First-principles data

Crystal	Space group	System	Theory	Remark	Result	experimental value
TaGe	F-43m	-	DFT-PBEsol	-	mean atomic volume 24 Å³ per atom	-
ordered Cd0.5Zn0.5S	P-4m2	uniaxially strained by +1% along [110]	PET-OMat-S (machine-learned potential)	-	mean atomic volume 23 Å³ per atom	-
Ag2Hg	P-6m2	-	DFT-PBE	-	heat of formation 0.1 eV/atom	-
ordered Ta0.5Nb0.5C	P-6m2	+1.6% biaxial strain parallel to (0001)	SevenNet-l3i5 (machine-learned potential)	-	lowest Γ-point phonon frequency excluding acoustic modes (imaginary reported as negative) 141.0 cm^-1	-
ordered Cs0.5Rb0.5Cl0.5I0.5	R3m	-	DFT-PBE	-	effective mass of electrons 0.39 m_e	-
NdCrO3	Pm-3m	-	WC	not the ground state	calculated band gap 0.0 eV	NdCrO3 (Pnma): optical gap 3.1 eV (at room temperature, from a Tauc plot of absorption, on a polycrystal)
PbSnO2	-	sheet, +0.5% uniaxial strain in its plane, at right angles to a shortest lattice vector	DFT-HSE06	-	electron affinity 1.9 eV	-
Mn2AuZn	P4/mmm	-	DFT-PBE	not the ground state	a-axis lattice constant 3.174 Å; length of lattice vector c 6.121 Å; density ρ 10.02 g/cm^3; average nearest-neighbor distance 2.693 Å	-
EuSrTi2O6	P4/mmm	-	MACE-MPA-0 (machine-learned potential)	-	mean atomic volume 12 Å³ per atom	-
ordered Zr0.25Ti0.75O2	P1	-	DFT-PBE	-	calculated direct gap Eg,dir 2.569 eV	-
SrHfO3	P4/mbm	uniaxially strained by +1.5% along [110]	CHGNet 0.3.0+D3(BJ) (machine-learned potential)	-	E_strain 2.282 meV per atom; σ (uniaxial, tension positive) 3.535 GPa	-
Sr2SiCO6	R32	+3% biaxial strain parallel to (0001)	PET-OMat-S (machine-learned potential)	-	E_strain 9.452 meV per atom; mean in-plane normal stress in the tension-positive convention 3.176 GPa	-